PET-OMat-S (machine-learned potential) gives a (001) slab of osbornite (TiN) (19.1 Å thick layer) a surface energy per unit area of 1.10 J/m².
PBE predicts that NaNbS2 in P63/mmc, hexagonal has a cell volume per atom of 18.0 A^3/atom. Experiment gives it a volume of 17.81 Å³/atom (diffraction).
PBE gives ordered TiSi0.875Ge0.125 in P2/m, monoclinic a density of states N(E) averaged over approximately E_F ± 0.4 eV of 0.626 states/eV per atom.
r²SCAN+rVV10 predicts that a neutral Ga-on-Se antisite (site 1 of 2) in γ-GaSe in R3m (under +2% of biaxial strain in the (0001) plane, 28-atom cell) has a calculated maximum bandgap in the neighbourhood of the Fermi energy of 1.003 eV and a calculated gap between the highest occupied and lowest unoccupied levels of 0.000 eV. In the lab, undoped GaSe (R3m) shows a band gap of 2.0 eV.
revTPSS gives the neutral strontium vacancy (V(Sr)) in SrAu2 in P6/mmm, hexagonal (36-atom host supercell) a density of states N(E) averaged over approximately E_F ± 0.4 eV of 0.301 states/eV per atom.
LDA predicts that a sheet of Sb2S3 in R-3m (2 layers) has a valence band maximum below the vacuum level of 5.85 eV.
SCAN predicts that a neutral germanium-on-tungsten antisite (Ge(W)) in W2Ge3 in I4/mmm, tetragonal (Ge-rich limit, 25-atom supercell) (remark: doubtful: it includes the strain energy of another functional's geometry) has a formation enthalpy of 2.37 eV.
PET-OMat-S (machine-learned potential) predicts that a 2D slab of AlIn4GaTe3Se3 has a ΔE_mix vs. isostructural 2D In5GaTe3Se3 and 2D Al5GaTe3Se3 of -2.509 meV atom⁻¹.